{"formula": "GeHfO4", "sg": "P2_1/m, monoclinic", "case": "ε = +3% along [100], all other strain components zero", "xc": "PBEsol", "calculated band-gap energy [eV]": 3.86}
{"formula": "VFeNi6", "sg": "Fm-3m", "xc": "PET-OMat-S (machine-learned potential)", "enthalpy of formation [eV/atom]": -0.12}
{"formula": "NiCs2F6", "sg": "Fm-3m, cubic", "xc": "PBE", "calculated min. direct gap [eV]": 1.780}
{"formula": "Ni2RhFe", "sg": "F-43m, cubic", "xc": "MACE-MPA-0 (machine-learned potential)", "volume per atom [Å³ per atom]": 12.3}
{"formula": "Sb2Se2Te", "sg": "R-3m, rhombohedral", "case": "(0001) biaxial strain, ε = -1%", "lab value": "unstrained Sb2Se2Te (R3m): volume = 28.79 Å³/atom (diffraction)", "xc": "LDA", "volume per atom [Å³ per atom]": 27.0}
{"formula": "RbAu", "sg": "Pm-3m", "xc": "LDA", "isotropic aggregate V_P [km/s]": 2.138, "S-wave velocity of the polycrystalline material [km/s]": 1.105, "Debye temperature from elastic wave velocities [K]": 119.2}
{"formula": "B3P2As", "sg": "I-4m2, tetragonal", "case": "under uniaxial strain of -0.5% in the [100] direction", "xc": "LDA", "volume per atom [Å³ per atom]": 11.9}
{"formula": "AgMo", "sg": "Cmmm, orthorhombic", "case": "ε = +2% along [001], all other strain components zero", "xc": "PBE", "remark": "doubtful", "mean Fermi speed [10⁵ m/s]": 4.925}
{"formula": "Pt3Pd3CoMn", "sg": "P-4m2, tetragonal", "xc": "LDA", "electronic density of states near the Fermi level (within about 0.2 eV) [states/eV per atom]": 1.379, "spin polarization near the Fermi level [%]": -34.81, "largest single-site spin moment (m_max) [μ_B]": 3.639}
{"formula": "AlVO3", "sg": "R-3, rhombohedral", "xc": "MACE-MPA-0 (machine-learned potential)", "ΔE (vs. R32 phase) [meV atom⁻¹]": -12.48}
{"formula": "In3B5N8", "sg": "P3m1", "xc": "r2SCAN+D3(BJ)", "electronic density of states near the Fermi level (within about 0.4 eV) [states/eV per atom]": 0.239}
{"formula": "ε-Ti2N", "sg": "P4_2/mnm, tetragonal", "lab value": "a = 4.945, c = 3.034 Å (database), density = 4.913 g/cm³ (X-ray density)", "xc": "PBEsol", "lattice constant a [Å]": 4.903, "unit-cell parameter c [Å]": 3.003, "crystal density [g/cm³]": 5.050, "average nearest-neighbor distance ⟨d_NN⟩ [Å]": 2.058}
{"formula": "BiTeCl", "case": "nanosheet, uniaxial Δa/a_0 = +1.6% at fixed transverse dimensions, with a the shortest lattice vector", "xc": "PBE+D3", "lowest ω_opt(Γ) (< 0 if imaginary) [1/cm]": 93.28}
{"formula": "Ni2FeMo", "sg": "Pmmm, orthorhombic", "xc": "PBEsol", "crystal density [g/cm³]": 9.541, "average nearest-neighbor distance ⟨d_NN⟩ [Å]": 2.465, "lattice constant a [Å]": 2.542, "b-axis lattice constant [Å]": 3.675, "unit-cell parameter c [Å]": 5.016, "mean bond length between the Ni site and its 12 nearest neighbours [Å]": 2.550}
{"formula": "hcp Al", "sg": "P63/mmc", "case": "started as hcp", "lab value": "Al (Fm-3m): shear modulus = 26 GPa (typical value), Young's modulus = 69 GPa (wire)", "xc": "PBE", "electronic density of states near the Fermi level (within about 0.2 eV) [states/eV per atom]": 0.425, "mean Fermi speed [10⁵ m/s]": 14.62, "Hill-averaged shear modulus G_H [GPa]": 22.30, "E_VRH [GPa]": 60.77, "elastic constant C11 [GPa]": 118.4, "elastic constant C12 [GPa]": 55.66}
{"formula": "PtCd2", "sg": "Fm-3m", "xc": "PBE", "enthalpy of formation [eV/atom]": -0.20}
{"formula": "TiSO5", "sg": "Pnma, orthorhombic", "case": "pressurized to 3 GPa", "xc": "PBEsol0", "calculated min. direct gap [eV]": 4.457}
{"formula": "MoNb2TiN4", "sg": "P-3m1, trigonal", "case": "(0001) biaxial strain, ε = -0.5%", "xc": "rev-vdW-DF2", "electronic density of states near the Fermi level (within about 0.2 eV) [states/eV per atom]": 0.390}
{"formula": "VTiN2", "sg": "Pmm2, orthorhombic", "case": "(010) biaxial strain, ε = +2%", "xc": "GFN1-xTB (tight binding)", "volume per atom [Å³ per atom]": 9.0}
{"formula": "RuPb2O4", "sg": "I4/mmm, tetragonal", "xc": "PBE", "volume per atom [Å³ per atom]": 14.3}
{"formula": "GeSiO4", "sg": "P63", "case": "at 12 GPa", "xc": "PBE", "electron effective mass [m₀]": 0.52}
{"formula": "TiZrBa2O6", "sg": "P4/mmm, tetragonal", "case": "(001) biaxial strain, ε = -2.25%", "xc": "PBE", "lattice constant a [Å]": 5.690, "unit-cell parameter c [Å]": 4.213, "crystal density [g/cm³]": 6.206, "average nearest-neighbor distance ⟨d_NN⟩ [Å]": 2.173, "minimum distance from Zr to its nearest neighbors [Å]": 2.072, "distance from Zr to its farthest first-shell neighbor [Å]": 2.106}
{"formula": "VBaO2S", "sg": "P4/mmm, tetragonal", "xc": "CHGNet 0.3.0 (machine-learned potential)", "volume per atom [Å³ per atom]": 16.4}
{"formula": "ZnBe3S3Se", "sg": "R3m, rhombohedral", "xc": "r²SCAN", "bulk modulus [GPa]": 86}
{"formula": "AlScCu2O4", "sg": "P2/m, monoclinic", "xc": "SevenNet-0 (machine-learned potential)", "enthalpy of formation [eV/atom]": -2.22}
{"formula": "zincblende CdSe", "lab value": "zone-centre TO phonon = 169 cm⁻¹ (zincblende, 300 K)", "xc": "PBE", "remark": "without LO-TO splitting", "maximum zone-center phonon frequency (no LO-TO splitting) [1/cm]": 156}
{"formula": "layered CoLiO2", "sg": "R-3m, rhombohedral", "case": "(0001) biaxial strain, ε = +1%", "xc": "HSE06", "calculated band-gap energy [eV]": 4.04}
{"formula": "GeSi2N4", "sg": "R3m, rhombohedral", "case": "pressurized to 16 GPa", "xc": "TPSS", "calculated band-gap energy [eV]": 2.91}
{"formula": "rock-salt ScSb", "sg": "Fm-3m", "xc": "revTPSS", "elastic constant C44 [GPa]": 23.52}
{"formula": "Co3ScB2", "sg": "P6/mmm, hexagonal", "lab value": "a = 4.889, c = 2.977 Å (diffraction)", "xc": "PBE", "lattice constant a [Å]": 4.898, "unit-cell parameter c [Å]": 2.957, "crystal density [g/cm³]": 6.577, "average nearest-neighbor distance ⟨d_NN⟩ [Å]": 2.176}
{"formula": "HfLiTeSe", "sg": "R3m", "case": "at 8 GPa", "xc": "LAK", "electronic density of states near the Fermi level (within about 0.2 eV) [states/eV per atom]": 0.352, "mean Fermi speed [10⁵ m/s]": 5.922}
{"formula": "TiTa", "sg": "Cmmm", "case": "-0.8% uniaxial strain along [100]", "xc": "EAM (force field)", "lowest ω_opt(Γ) (< 0 if imaginary) [1/cm]": 73.00}